Simulation summary

crystal, space group, case, expt., method, volume [Å³ per atom]
Li2RhO3, Immm, -, -, DFT (PBEsol), 8.7
monoclinic Cd5S2SeTe2, "Cm, monoclinic", -, -, DFT (PBEsol), 28.9
Cu4In2Al2S6TeSe, P1, at 1.5 GPa, -, hybrid DFT (HSE06), 21.0
trigonal SiSe2, "P-3m1, trigonal", +0.75% isotropic strain within the (0001) plane, unstrained SiSe2 (Ibam): volume = 28.25 Å³/atom (diffraction), DFT (LDA), 20.7
rhombohedral tin bismuth arsenide (SnBiAs2), "R3m, rhombohedral", -, -, BEEF-vdW, 29.3
cubic LaAlO3, Pm-3m, -1% biaxial strain in the (001) plane, unstrained LaAlO3 (Pm-3m): volume = 11.08 Å³/atom (diffraction), DFT (r2SCAN), 10.7
cubic Sc-Pd-Cd compound ScPd2Cd, "Fm-3m, cubic", -, -, MS1, 17.2
orthorhombic C2HI5, "Pnma, orthorhombic", P = 1.5 GPa, -, rVV10, 28.5